Simulation summary

- Bi<sub>4</sub>Sb<sub>2</sub>Se<sub>9</sub> in P-1: rev-vdW-DF2 (remark: doubtful: the gap is so narrow that the bands may be crossed or inverted) calculated band gap 0.1 eV
- Ba2HgAs2 in Cmc21: HSE06 calculated band gap 0.6 eV
- HfNi2Ga in Fm-3m: AM05 calculated band gap 0.0 eV
- Ga<sub>2</sub>Al<sub>2</sub>PSb<sub>3</sub> in Cm: HSE06 calculated band gap 1.1 eV
- Sr<sub>2</sub>BiI(11-20) surface in R-3m, 4.9-Å-thick slab: HSE06 calculated band gap 1.6 eV
- PbSn<sub>3</sub>Te<sub>2</sub>Se<sub>2</sub> in Cmmm: r2SCAN calculated band gap 0.0 eV
- Rb<sub>2</sub>OsF<sub>6</sub>(111) surface in Fm-3m, 14.9-Å-thick slab: HSE06 (remark: doubtful) calculated band gap 2.1 eV
- BaSr<sub>2</sub>O<sub>3</sub>(100) surface in Immm, 7.4-Å-thick slab: HISS calculated band gap 3.2 eV
- SrLaAgSe<sub>3</sub>(100) surface in P2<sub>1</sub>/m, 15.3-Å-thick slab: HSE06 calculated band gap 2.0 eV
- Ca<sub>2</sub>CdSb<sub>2</sub> in Cmc2<sub>1</sub>: HSE06 calculated band gap 0.9 eV
- Lu<sub>2</sub>Ni<sub>2</sub>In, thin film exposing the (100) face, thickness ≈ 7 Å, La substituted for the outermost Lu: HSE06 calculated band gap 0.0 eV
- HfZrTi<sub>2</sub>Ni<sub>4</sub>Si<sub>4</sub> in Cm: HSE06 calculated band gap 0.0 eV
- ordered PbSe<sub>0.5</sub>Te<sub>0.5</sub>(11-20) surface in R3m, 6.5-Å-thick slab: HSE06 calculated band gap 1.5 eV; vs measured: bulk PbSe0.5Te0.5 (alloy, Fm-3m): band gap 0.3 eV (300 K, optical gap)
- SrSbS2I in P21/m, (110) surface, 8.4 Å film: HSE06 (remark: doubtful: the cells may differ in a second way, such as a distortion that only some of them made, so their differences needn't come from the stated change) calculated band gap 2.9 eV
- Sc6As2Se3S in C2: HSE03 calculated band gap 0.0 eV
- InBi in P4<sub>2</sub>/mnm: mBJ calculated band gap 0.0 eV
- MoPt<sub>3</sub>Ni<sub>3</sub> in P6<sub>3</sub>/m: HSE06 calculated band gap 0.0 eV
- Ag<sub>4</sub>Cu<sub>5</sub>, thin film exposing the (001) face, approximately 12 Å thick, {531} in cubic notation: HSE06 calculated band gap 0.0 eV
- MnAu<sub>2</sub>Zn in Fm-3m: PBEsol calculated band gap 0.0 eV
- SnGe<sub>2</sub>SiSe<sub>8</sub> in P2: revPBE0 calculated band gap 3.5 eV
- Y<sub>2</sub>BiSbO<sub>6</sub> in R3: WC calculated band gap 3.2 eV
- LiUN<sub>2</sub> in I4<sub>1</sub>/amd: PBEsol+SOC calculated band gap 0.0 eV
- LaZnSi in I-4m2: r2SCAN+SOC calculated band gap 0.0 eV
- MnP-type PtGe(110) surface in Pnma, 7.8-Å-thick slab: WC calculated band gap 0.0 eV; vs measured: bulk PtGe (Pnma): band gap 0 eV (a metal, no gap)
- BaSrAu<sub>6</sub>Ga<sub>4</sub> in P6/mmm: PBEsol calculated band gap 0.0 eV
- SnSi3C2Ge2 in Fmm2, (110) surface, 9.8 Å film: LDA calculated band gap 0.2 eV
- AgTeI in C2/m: LAK calculated band gap 0.6 eV
- TaPd<sub>3</sub>, thin film exposing the (10-10) face, ~14 Å slab cut parallel to the {10-10} planes of the hexagonal parent structure: rMS-RPBEl calculated band gap 0.0 eV
- ZrCoC(10-10) surface in P-62m, 15.4-Å-thick slab: HSE06 calculated band gap 0.0 eV
- Cs<sub>2</sub>PaF<sub>7</sub> in C2/c: HSE06 calculated band gap 6.5 eV
- SrMn<sub>2</sub>F<sub>6</sub>(010) surface in C2/m, 8.1-Å-thick slab: HSEsol (remark: not the ground state) calculated band gap 4.5 eV
- BaAlGeF in P4/nmm: LDA calculated band gap 0.0 eV